Computed values

| Formula | Symmetry | Case | Theory | V/N [Å3/atom] | experiment |
|---|---|---|---|---|---|
| ceria (CeO2) | Fm-3m | ε_biax = +2% in the (111) plane | SevenNet-0 (machine-learned potential) | 14 | unstrained CeO2 (Fm-3m): volume = 13.19 Å³/atom (295 K, diffraction) |
| orthorhombic Ag3Cu3Sn2 | Pmm2 | ε_biax = -1.5% in the (100) plane | PET-MAD-S 1.6 (machine-learned potential) | 16 | - |
| orthorhombic AlInAsSb | Pmm2 | - | PBEsol | 29 | - |
| epsilon-GaTe | - | - | rev-vdW-DF2 | 31 | GaTe (C2/m): volume = 29.94 Å³/atom (diffraction) |
| monoclinic SrZn2N2 | P2/m | +1.6% axial strain in the [100] direction | optB88-vdW | 15 | - |
| Cs3Cl2Br | Immm | -3.6% uniaxial strain along [100] | PET-MAD-S 1.6 (machine-learned potential) | 44 | - |
| rhombohedral AgCrSeTe | R3m | ε_biax = +1.5% in the (0001) plane | PBEsol | 26 | - |
| zinc-blende GaAs | F-43m | +3% uniaxial strain along [110] | PBE | 24 | unstrained GaAs (F-43m): volume = 22.59 Å³/atom (diffraction) |
| AlBNP | P-6m2 | +1% uniaxial strain along [11-20] | PET-OMat-S+D3(BJ) (machine-learned potential) | 14 | - |
| orthorhombic In3AsSb2 | Imm2 | - | PBE | 34 | - |
| cubic HfSiO4 | F-43m | - | r2SCAN | 23 | HfSiO4 (I41/amd): volume = 10.73 Å³/atom (diffraction) |
| MgZn3O4 | P3m1 | +3% uniaxial strain along [0001] | LDA | 12 | - |